Calculated properties

## rock salt manganese mononitride [Fm-3m]
LDA results
remark: not the ground state
density of states within about 0.4 eV of the Fermi level: 0.717 states/eV per atom
spin polarisation near the Fermi level: -7.03 %
largest spin moment on one atom: 2.772 μB
experimental value: MnN (theta-MnN, tetragonally distorted NaCl type, I4/mmm): ordered moment 3.3 μB (for Mn, 300 K, neutron powder diffraction)

## scandium(III) telluride [P-1], neutral Sc vacancy defect (site 1 of 2), 30-atom cell, Te-rich
r2SCAN+D3(BJ) results
remark: doubtful: it includes the strain energy of another functional's geometry
defect formation energy: 1.28 eV

## Zr-Pd-Ag compound ZrPdAg [P63/mmc], neutral Ag-on-Pd antisite defect, 36-atom cell, from the pure elements
r²SCAN results
remark: doubtful: the cell's symmetry or starting geometry may have kept it from a lower structure
defect formation energy: 1.43 eV

## V-Ni-Cu compound V2NiCu [P4/mmm], (1 1 0) surface, 8.8 Å film
r²SCAN results
density of states within about 0.2 eV of the Fermi level: 1.027 states/eV per atom

## BaSF [C2/m], (100) surface, 5.9 Å film
vdW-DF3-opt1 results
ionization energy: 3.60 eV

## Nb2CN [P63/mmc], P atom occupying a C lattice site, 1 in 8
PBEsol+DMFT results
largest lasting moment of a d shell in the paramagnet: 0.078 μB
largest instantaneous moment of a d shell: 1.655 μB

## Hf2TaS4Te2 [P3m1]
r2SCAN+D3(BJ) results
density of states within about 0.4 eV of the Fermi level: 0.342 states/eV per atom

## BaSrGe2 [Pmc21]
vdW-DF2 results
density of states within about 0.4 eV of the Fermi level: 0.454 states/eV per atom